Simulation summary

AsBiGaLa (C222_1, orthorhombic) by DFT (r2SCAN) -> formation energy -0.83 eV/atom
Pb3SeTe2 (Cmmm, orthorhombic), at 2 GPa by DFT (r2SCAN) -> longest distance from Pb to its first shell of neighbours 3.808 Å, change in volume -4.102 %
AlNaSe2 (I-42d, tetragonal), on the lattice of AgAlSe2 by GW (G0W0 from HSE06) -> calculated smallest direct gap 5.226 eV
cubic perovskite potassium tantalate, +1% biaxial strain in the (110) plane by DFT (r2SCAN) -> volume 12.9 Å³/atom; vs observed: unstrained KTaO3 (Pm-3m): volume = 12.69 Å³/atom (298 K, diffraction)
CsF6HgIn (P312, trigonal) by DFT (r2SCAN) (remark: doubtful: two programs disagree under PBEsol) -> hole mass (harmonic mean over directions) 7.893 m_e
Rh3In4 (R-3m) by SCAN -> density of states within about 0.2 eV of the Fermi level 0.480 states/eV per atom
ZrNb2Si2C5 (P3m1), P3m1 order with 20% unlike pairs by hybrid DFT (HSE06) -> density of states within about 0.4 eV of the Fermi level 0.226 states/eV per atom
Nb2Se3 (P21/m), +2.4% biaxial strain in the (100) plane by DFT (r2SCAN) -> density of states within about 0.2 eV of the Fermi level 0.494 states/eV per atom, energy relative to the unstrained cell 10.55 meV/atom, mean in-plane stress, positive in tension 3.220 GPa
Cu2Se (P-3m1) by DFT (PBEsol) (remark: doubtful) -> mean Fermi velocity 5.084 10⁵ m/s
Ir2Ni2Ge3Si (Pm) by PET-OMat-S (machine-learned potential) -> bulk modulus 152 GPa
SrCa3Pt2Pd (R3m), R3m order with 25% unlike pairs by OFR2 (remark: doubtful: it includes the strain energy of another functional's geometry) -> energy relative to the R3m order with 50% unlike pairs 6.820 meV/atom
Nb3Pd2Ti3 (R32, rhombohedral) by DFT (PBEsol) -> reflectance at 589 nm 70.03 %, refractive index at 589 nm 2.895, extinction coefficient at 589 nm 4.844, refractive index at 193 nm 1.021, extinction coefficient at 193 nm 2.488
Co7Cu5 (P3m1, trigonal) by PET-OMat-S (machine-learned potential) -> lowest optical phonon at the zone centre (negative if imaginary) 30.86 cm⁻¹
Ga2GeN (P6_3/mmc, hexagonal), at 12 GPa by DFT (r2SCAN) -> change in volume -8.596 %
Y4AsSb2Se (P2/m) by hybrid DFT (HSE06) -> density of states within about 0.2 eV of the Fermi level 0.221 states/eV per atom, shear modulus (Hill average) 46.90 GPa, Young's modulus (Hill average) 115.7 GPa, Poisson's ratio (Hill average) 0.233, longitudinal speed of sound in a polycrystal 4.807 km/s, transverse speed of sound in a polycrystal 2.836 km/s
Ga2GeO5 (Pnnm), at 20 GPa by DFT (PBEsol) -> volume 10.9 Å³/atom
Cu2O2Sr (I4_1/amd, tetragonal) by mBJ -> calculated band gap 2.21 eV; vs observed: band gap = 3.3 eV (298 K)
Fe4Co3PtB4 (Amm2) by DFT (PBEsol) -> refractive index at 589 nm 3.218, refractive index at 193 nm 1.657
ordered Si0.5Sn0.5 (I-4, tetragonal), -0.8% biaxial strain in the (001) plane by hybrid DFT (HSE06) -> calculated smallest direct gap 1.520 eV, energy relative to the unstrained cell 1.245 meV/atom, mean in-plane stress, positive in tension -0.958 GPa
CsFe2P2 (I4/mmm, tetragonal), on the lattice of CsFe2As2 by PET-OMat-S (machine-learned potential) -> elastic constant C44 20.93 GPa, Poisson's ratio (Hill average) 0.133, longitudinal speed of sound in a polycrystal 3.831 km/s, transverse speed of sound in a polycrystal 2.492 km/s, elastic Debye temperature 288.7 K
UReB3 (P63/mmc), +1.6% uniaxial strain along [11-20] by DFT (PBEsol) -> volume 11.2 Å³/atom; vs observed: unstrained UReB3 (P63/mmc): volume = 11.40 Å³/atom (diffraction)
cadmium metastannate (R-3c, rhombohedral), +1% biaxial strain in the (0001) plane by hybrid DFT (HSE06) -> calculated smallest direct gap 2.341 eV, median energy of the optical transitions 9.609 eV; vs observed: unstrained CdSnO3 (Pnma): optical gap = 3.0 eV (at an unstated temperature)
Ir3Si2 (P-3m1, trigonal) by DFT (PBEsol) -> formation energy -0.65 eV/atom
Ag2HgS2SnTe2 (Fmm2, orthorhombic) by TASK (remark: doubtful: the gap is so narrow that the bands may be inverted) -> hole mass (harmonic mean over directions) 0.196 m_e
arsenic trichloride (R-3, rhombohedral), at 4 GPa by r2SCAN+D3(BJ) -> volume 23.2 Å³/atom
wolframite-type zinc tungstate, -1% biaxial strain in the (010) plane by PET-MAD-S 1.6+D3(BJ) (machine-learned potential) -> volume 10.7 Å³/atom; vs observed: unstrained ZnWO4 (P2/c): volume = 11.07 Å³/atom (293 K, diffraction)
Br2Cl4K2Te (I4/mmm, tetragonal) by PET-MAD-S 1.6 (machine-learned potential) -> volume 30.9 Å³/atom
CeRbS2 (R-3m, rhombohedral) by PET-OMat-S (machine-learned potential) -> volume 30.2 Å³/atom; vs observed: volume = 29.77 Å³/atom (293 K, diffraction)
Co7Ti (Fm-3m, cubic), -1.5% biaxial strain in the (001) plane by DFT (PBEsol) -> energy relative to the unstrained cell 4.431 meV/atom, mean in-plane stress, positive in tension -4.271 GPa
GaInNa2Te4 (Fmm2, orthorhombic) by DFT (LDA) -> calculated band gap 0.21 eV
Ga7InSSe7 (P3m1, trigonal) by r2SCAN+D3(BJ) -> volume 24.7 Å³/atom
B-tantalum pentoxide (C2/c, monoclinic), +1.5% uniaxial strain along [100] by TM -> energy relative to the unstrained cell 1.920 meV/atom, uniaxial stress, positive in tension 3.634 GPa